tetragonal Al₂ScLuO₆ in #123; r2SCAN+rVV10; calculated VBM–CBM gap 2.17 eV
monoclinic Hf₂WTa₄C₇ in #8; WC; calculated VBM–CBM gap 0.00 eV
monoclinic YSc₃B₂N₆ in #8; r2SCAN+rVV10; calculated VBM–CBM gap 2.40 eV
trigonal Ba₂NF in #164; GW (G0W0 from PBE); calculated VBM–CBM gap 2.19 eV
tetragonal Sn₃Pb₃Ca₂ in #115, biaxially strained by -0.75% in the (001) plane; PBEsol; calculated VBM–CBM gap 0.00 eV
LiCaAlF6 in P-31c, -1% biaxial strain in the (0001) plane; PBE+D3(BJ); calculated VBM–CBM gap 7.66 eV [experimental value: unstrained LiCaAlF6 (P-31c): optical gap = 11.07 eV (VUV absorption edge at 112 nm)]
monoclinic Sc₄YN₅ in #12, biaxially strained by -1% in the (001) plane; r2SCAN; calculated VBM–CBM gap 0.34 eV
α-cristobalite SiO₂, [110] axis strained uniaxially by +1%; RPBE; calculated VBM–CBM gap 5.77 eV [experimental value: unstrained SiO2 (quartz, P3121): band gap = 9.0 eV (approximate)]
hexagonal AlAg in #187, biaxially strained by -1.6% in the (0001) plane; PW91; calculated VBM–CBM gap 0.00 eV
SiTi in I-4m2, on the lattice of SiSn; optB86b-vdW; calculated VBM–CBM gap 0.00 eV [experimental value: unstrained SiTi (Pnma): band gap = 0 eV (metallic, no gap)]
cubic BiK₃Cl₆ in #225; PBEsol; calculated VBM–CBM gap 3.95 eV
ordered HfSe₁.₅S₀.₅, nanosheet, uniaxial Δa/a0 = +1.6%, with a the shortest lattice vector; PBE0@PBE; calculated VBM–CBM gap 2.02 eV
hexagonal MgBr₂ in #194; PBEsol+D3(BJ); calculated VBM–CBM gap 2.30 eV [experimental value: MgBr2 (P-3m1): band gap = 8.2 eV]
HfZrO4 in I-4m2; GLLB-SC; calculated VBM–CBM gap 7.21 eV
orthorhombic ordered Sn₀.₃₇₅Si₀.₁₂₅Ge₀.₅ in #38, [001] axis strained uniaxially by +1.6%; PBEsol; calculated VBM–CBM gap 0.00 eV
CdTe; GW (G0W0 from PBE); calculated VBM–CBM gap 1.20 eV [experimental value: band gap = 1.5 eV (sphalerite, at Γ)]